titanium tungsten nitride TiWN (P3m1) by PET-MAD-S 1.6 (machine-learned potential) → formation energy per atom -0.86 eV per atom
Li2CuP (P63/mmc) by PET-OMAD-S (machine-learned potential) → formation energy per atom -0.58 eV per atom
L12 TiPd3 by SevenNet-0 (machine-learned potential) → formation energy per atom -0.65 eV per atom; vs experiment: TiPd3 (P63/mmc): formation enthalpy -260 kJ/mol
VFeSb (F-43m) by r2SCAN → formation energy per atom -0.13 eV per atom
C2 Si1 Ti1 (R3m) by r2SCAN → formation energy per atom -0.23 eV per atom
defect chalcopyrite HgAl2Se4 by PET-OMAD-S (machine-learned potential) → formation energy per atom -0.67 eV per atom
SnSi3 (Fmm2) by revTPSS (remark: doubtful: it includes the strain energy of another functional's geometry) → formation energy per atom 0.20 eV per atom
tin silicide Sn7Si (P-43m) by PET-OMAD-S (machine-learned potential) → formation energy per atom 0.05 eV per atom
Hf2ZrTiN4 (I-4m2) by RPBE → formation energy per atom -1.54 eV per atom
Heusler MgNi2Sn by PBEsol → formation energy per atom -0.29 eV per atom
scandium indium aluminum nitride ScInAl2N4 (P4mm) by PBEsol → formation energy per atom -1.04 eV per atom
BeZnS2 (P-4m2) by PBEsol → formation energy per atom -0.93 eV per atom